AgRhO2 (R-3m), on the lattice of NaRhO2 by PBEsol => calculated smallest direct gap 0.274 eV
ScAlN2 (R-3m), -2.4% biaxial strain in the (0001) plane by PBE => calculated smallest direct gap 2.530 eV
GaBAs2 (R3m), +1.5% uniaxial strain along [0001] by HSE06 => calculated smallest direct gap 1.011 eV
Zn2SSe (P3m1), -1.5% biaxial strain in the (0001) plane, other dimensions held by revPBE+D3(BJ) => calculated smallest direct gap 1.765 eV
trigonal ZnCdS$_2$ (P3m1) by PBE => calculated smallest direct gap 1.316 eV
cubic CdF$_2$, 6 GPa by PBE0@PBE => calculated smallest direct gap 6.562 eV [measured: CdF2 (Fm-3m) at ambient pressure: smallest direct gap = 8.4 eV]
rock-salt SrO (Fm$\bar{3}$m), 3 GPa by HSE06@PBE => calculated smallest direct gap 5.061 eV [measured: SrO (NaCl structure, Fm-3m) at ambient pressure: smallest direct gap = 5.79 eV (2 K, at X)]
orthorhombic HGaO$_2$ (Pnnm), using the HAlO$_2$ cell parameters by PBEsol => calculated smallest direct gap 4.685 eV [measured: HGaO2 (Pnma): band gap = 4.9 eV (nanostructure, UV-vis absorption)]
tetragonal AlGa$_2$N$_3$ (I$\bar{4}$m2), +0.5% (001) biaxial strain by HSE06 => calculated smallest direct gap 3.749 eV [measured: AlGa2N3 (alloy, P63mc): band gap = 4.09 eV (film, photoluminescence peak)]
cooperite (PtS), 6 GPa by HSEsol => calculated smallest direct gap 1.795 eV [measured: PtS (tetragonal, B17, P42/mmc) at ambient pressure: optical gap = 0.8 eV (polycrystal)]
3C-SiC, +4.5% (110) biaxial strain, out-of-plane dimension fixed by RPBE => calculated smallest direct gap 3.983 eV [measured: unstrained SiC (cubic, F-43m): smallest direct gap = 6.0 eV (300 K)]
orthorhombic BN (Fmm2) by HSE06 => calculated smallest direct gap 5.942 eV [measured: BN (hexagonal (h-BN), P63/mmc): smallest direct gap = 6.45 eV (film, doped, 300 K, photocurrent excitation spectroscopy)]